First-principles data

| formula | symmetry | system | experimental value | method | remark | highest optical phonon frequency at Γ [cm^-1] |
|---|---|---|---|---|---|---|
| rock salt InAs | Fm3̄m, No. 225 | - | InAs (zincblende, F-43m): highest zone-centre phonon = 217.4 cm⁻¹ (300 K, polarized micro-Raman) | DFT-PBEsol | without LO-TO splitting | 125 |
| Nb-Mn-Ag compound Nb₃Mn₂Ag | P4/mmm, No. 123 | - | - | PET-OMat-S (machine-learned potential) | without LO-TO splitting | 262 |
| ZnAg₂SiSe₂Te₂ | C2, No. 5 | - | - | DFT-PBEsol | without LO-TO splitting | 382 |
| BaAu2F12 | P-4m2 | - | - | PET-MAD-S 1.6+D3(BJ) (machine-learned potential) | without LO-TO splitting | 642 |
| Zr-Mo-Ga compound Zr₂MoGa₂ | P4/mbm, No. 127 | - | - | PET-OMAD-S (machine-learned potential) | without LO-TO splitting | 295 |
| Ag-Cu-Ga compound Ag₃Cu₃Ga₂ | Pmmm, No. 47 | - | - | PET-OMat-S (machine-learned potential) | without LO-TO splitting | 192 |
| strontium gold selenide (SrAuSe₂) | C2/m, No. 12 | - | - | MACE-MPA-0 (machine-learned potential) | doubtful: the cells may differ in a second way, such as a distortion that only some of them made, so their differences needn't come from the stated change; without LO-TO splitting | 186 |
| B₄NP₂As | Pmm2, No. 25 | - | - | DFT-PBEsol | without LO-TO splitting | 865 |
| barium indium aluminum oxide (BaInAlO₄) | I4mm, No. 107 | - | - | DFT-r2SCAN | without LO-TO splitting | 786 |
| Sr2MgGeN | P21/m | - | - | DFT-r2SCAN | without LO-TO splitting | 544 |
| cubic Laves phase Al₂U | - | uniaxial [001] strain of +1.6% | - | DFT-PBEsol | without LO-TO splitting | 442 |
| Rh2GaAs | Pmc21 | - | - | MACE-MPA-0 (machine-learned potential) | without LO-TO splitting | 220 |